DFT results

Compound  Symmetry  Case  measured  Functional  Volume per atom [Å3/atom]
CrSi₂  Fddd  under biaxial strain of +3% in the (001) plane  unstrained CrSi2 (P6422): volume = 12.02 Å³/atom (diffraction)  revM06  12
Ga2AlNAs2  I-4m2  at 2.5 GPa  -  DFT-PBEsol  18
Ag3Zn  I4/mmm  -  -  DFT (LDA)  15
Nb₂PdSi₂  Immm  -0.75% [100] uniaxial strain  -  HSE12s  15
Hg₂MgZn₃S₆  Cm  -  -  DFT-PBEsol  22
BaPtInSn₂  Imm2  under biaxial strain of +0.8% in the (001) plane  -  rev-vdW-DF2  28
BaPt₂BAs  I4mm  -  -  r²SCAN-L  20
Ca₄Ga₂Al  R3̄m  -  -  DFT-r2SCAN  28
BaPd₂P₄  I4/mmm  -  -  BEEF-vdW  21
ordered HfS₀.₅SeTe₀.₅  Pm  -  -  HSE06+D3(BJ)  25
Ga₃AlP₃N  Pmm2  -  -  DFT-r2SCAN  17
Rh₃Pt  I4/mmm  -  -  DFT (LDA)  14
Au₅InSb  P4/mmm  -  -  WC  20
ordered In₀.₆Ga₀.₄As₀.₂Sb₀.₈  R3m  -1.5% [0001] uniaxial strain  -  DFT (LDA)  30
Ga4PAsSb2  Pmm2  -  -  DFT-PBEsol  25
Sr₂Ta₂O₇  Cmcm  P = 20 GPa  Sr2Ta2O7 (Cmc21) at ambient pressure: volume = 13.84 Å³/atom (diffraction)  DFT-r2SCAN  12
AuLiCuPSe₄  I4̄  +1.5% [001] uniaxial strain  -  SCAN0  22
ordered InP₀.₂₅As₀.₇₅  Pm  -  -  DFT-r2SCAN  28
ordered Cs₀.₂₅Rb₀.₅K₀.₂₅H  P4/mmm  under biaxial strain of -1.5% in the (001) plane  -  revTPSS  27
LaIr3Rh2  P6/mmm  -  -  MS-PBEl  17
TaW₂N₃  R32  -  -  vdW-DF2  11
In₂Al₄Se₃S₃  Cm  -  -  r²SCAN+D3(BJ)  25
RbO₃Cl  P2₁/m  -  RbO3Cl (R3m): volume = 17.51 Å³/atom (diffraction)  DFT-r2SCAN  19
1T-PdTe₂  -  -0.75% [0001] uniaxial strain  unstrained PdTe2 (P-3m1): volume = 23.90 Å³/atom (113 K, diffraction)  DFT-HSE06  24
HfSc₃Ta₄Ga₄  I4mm  -4.5% [100] uniaxial strain  -  DFT-r2SCAN  19
Sr2ZnO2Cl2  I4/mmm  -  -  DFT-r2SCAN  18
AlSc₄Zr  P4/mmm  -  -  MACE-MPA-0 (machine-learned potential)  23
RbK₂ReO₄  I4̄  P = 15 GPa  -  DFT-PBEsol  15
W₂NiPt  Pmmm  -  -  r²SCAN+rVV10  14
PdSbAs  Pmn21  -  -  DFT-PBEsol  21
NbW₅Mo₂  I4/mmm  -  -  r²SCAN+SOC  16
ordered K₀.₅Na₀.₅CuTe  P3̄m1  -  -  MACE-MPA-0 (machine-learned potential)  27